Simulation summary

compound & symmetry & case & experimental value & functional & remark & result \\
\hline
trigonal Hg2ZnSe3 & P3m1 & at 8 GPa & - & r²SCAN & without LO-TO splitting & top zone-centre optical mode 253 cm^-1 \\
Co2RhNi3Zn6 & Immm & - & - & r²SCAN & - & near-Fermi-level density of states (DOS, window half-width ≈ 0.4 eV) 0.583 states/eV per atom; largest normal-mode wavenumber at the simulation cell's Brillouin-zone center 281.5 cm^-1; ΔH_mix relative to RhNiZn2 (Fm-3m) and CoNiZn2 (Fm-3m) 5.285 meV/atom \\
Zr2NbVW2 & C2/m & - & - & r2SCAN+SOC & - & near-Fermi-level density of states (DOS, window half-width ≈ 0.4 eV) 1.104 states/eV per atom \\
cubic HfFe5 & F-43m & at 2.5 GPa & - & r²SCAN & - & lattice parameter a 6.806 Å; D_calc 9.645 g/cm^3; average nearest-neighbour interatomic distance 2.539 Å; minimum distance from Hf to its nearest neighbors 2.822 Å; largest Hf–ligand distance in the first coordination shell 2.947 Å; (V − V_0)/V_0 -1.413 % \\
rhombohedral Zr2CrN & R-3m & - & - & WC & - & near-Fermi-level density of states (DOS, window half-width ≈ 0.2 eV) 1.115 states/eV per atom; average band velocity magnitude at E_F 2.325 10⁵ m/s; spin polarization around the Fermi energy -12.79 %; largest local spin magnetic moment μ_spin 3.214 μB \\
orthorhombic Sr2Co3O5 & Immm & - & - & HISS & doubtful: it relaxed to a cell whose proportions differ from the given one's by over 8% & cell volume per atom 12.8 Å^3/atom \\
hexagonal Y2ScGa6 & P6/mmm & - & - & r²SCAN & - & near-Fermi-level density of states (DOS, window half-width ≈ 0.2 eV) 0.395 states/eV per atom \\
triclinic In2Br5Cl & P1 & - & - & SevenNet-l3i5+D3(BJ) (machine-learned potential) & - & cell volume per atom 30.8 Å^3/atom \\
orthorhombic NBT & Pmm2 & - & Na0.5Bi0.5TiO3 (alloy, R3c): refractive index 2.346 (film, at 2066 nm, ellipsometry) & PBEsol & doubtful: it relaxed to a cell whose proportions differ from the given one's by over 8% & lowest q = 0 optical phonon frequency ν_opt (minus sign if imaginary) 82.32 cm^-1; orientationally averaged electronic relative permittivity ε_r,∞ 5.801; isotropically averaged refractive index n(λ → ∞) 2.409 \\
Sn5PbAs6 & Cm & on the lattice of Sn5GeAs6 & - & r2SCAN+D3(BJ) & - & average nearest-neighbour interatomic distance 2.639 Å; ⟨d⟩ from the Pb site to its 4 NNs 2.756 Å \\
tetragonal sodium cadmium orthophosphate & I-4 & - & - & LDA & - & computed minimum vertical band gap 3.798 eV \\
Ga5P4Sb & R3m & at 3 GPa & - & GW (G₀W₀@r2SCAN) & doubtful & computed band gap E_g 0.74 eV \\
rhombohedral ThOHBr & R-3m & - & - & SevenNet-0+D3(BJ) (machine-learned potential) & without LO-TO splitting & top zone-centre optical mode 1322 cm^-1 \\
sinoite (disilicon dinitride oxide) & - & - & volume 11.76 Å³/atom (diffraction) & r²SCAN & - & cell volume per atom 11.9 Å^3/atom \\
tetragonal NbIr2Cu & P4/mmm & - & - & HSE06 & - & elastic stiffness c13 229.8 GPa; elastic stiffness c33 409.6 GPa; elastic stiffness c44 146.9 GPa; Poisson's ratio (Hill) 0.305; polycrystalline longitudinal elastic wave velocity v_l 5.322 km s⁻¹; S-wave velocity of the polycrystalline material 2.819 km s⁻¹ \\
tetragonal zirconium(IV) sulfide & I4/m & - & ZrS2 (C6, P-3m1): band gap 1.68 eV (indirect) & GFN1-xTB (tight binding) & - & computed band gap E_g 0.91 eV \\
MoSi5C6 & P3m1 & - & - & HISS & - & cell volume per atom 10.5 Å^3/atom \\
Ti3Hf & Amm2 & - & - & PBEsol & doubtful: it relaxed to a cell whose proportions differ from the given one's by over 8% & near-Fermi-level density of states (DOS, window half-width ≈ 0.2 eV) 1.078 states/eV per atom; average band velocity magnitude at E_F 2.519 10⁵ m/s; directionally averaged bare plasma frequency 3.564 eV; intraband plasma frequency ω_p (E ∥ ab) 3.767 eV; unscreened plasma frequency along c 3.118 eV; directionally averaged resistivity–mean free path product 13.35 10⁻¹⁶ Ω m² \\
cubic Pt6AuSb & Fm-3m & - & - & PBEsol & - & formation enthalpy -0.09 eV per atom \\
tetragonal B2AsN & P-4m2 & at 8 GPa & - & r2SCAN+D4 & - & cell volume per atom 9.2 Å^3/atom \\
tetragonal Rb2Ca2SbBi & P4mm & ε_[100] = -3%, uniaxial & - & r2SCAN+D4 & - & strain-induced change in total energy 3.996 meV/atom; uniaxial stress σ (positive in tension) -1.020 GPa \\
tetragonal ZnInGaS4 & I-4 & at the lattice parameters of ZnInGaSe4 & - & DD-RSH-CAM & - & computed minimum vertical band gap 2.892 eV \\
rhombohedral Ir2Ag3 & R-3m & - & - & HSE06 & - & elastic stiffness c33 264.3 GPa; elastic stiffness c44 36.60 GPa; Poisson's ratio (Hill) 0.337; polycrystalline longitudinal elastic wave velocity v_l 4.288 km s⁻¹; S-wave velocity of the polycrystalline material 2.124 km s⁻¹; θ_D from the mean sound velocity 283.4 K \\
orthorhombic CdHg2S2Se & Cmc2_1 & - & - & r2SCAN+D3(BJ) & doubtful: the gap is so narrow that the bands may be inverted & harmonic mean of the directional hole effective masses 0.126 m_0 \\
monoclinic FeC2N2SeS & Cm & - & - & HSE06 & not the ground state & total magnetic moment per atom 0.57 Bohr magnetons per atom \\
CsLiWO4 & I-4 & - & - & HSE06 & - & cell volume per atom 21.0 Å^3/atom \\
tetragonal Ba2SrCaCu & P4/mmm & at the lattice parameters of Ba2SrCaAg & - & PBEsol & - & e-ph resistivity at 300 K (I ∥ ab) 37.71 μΩ cm; ρ_c (phonon-limited, 300 K) 41.52 μΩ cm; λ_ep 0.171; electron mean free path (EMFP) at 300 K 10.57 nm \\
monoclinic LaYTl2S4 & P2/m & under biaxial strain of +2.4% in the (001) plane, other dimensions fixed & - & LDA & - & strain-induced change in total energy 11.00 meV/atom; direction-averaged in-plane stress σ_ip (positive for tension) 2.718 GPa \\
cubic LiVCoAl & F-43m & - & - & WC & doubtful: the gap is so narrow that the bands may be inverted & effective mass of electrons 0.52 m_0 \\
Ca5Mg & P-6m2 & - & - & r²SCAN & - & ρ × λ parallel to the c axis 14.16 10⁻¹⁶ Ω m² \\
RhPtCu4 & P4/mmm & - & - & BEEF-vdW & - & formation enthalpy -0.02 eV per atom \\
SrZn2GaSi & I4mm & +1.6% uniaxial strain along [100] & - & PBEsol & without LO-TO splitting & top zone-centre optical mode 318 cm^-1 \\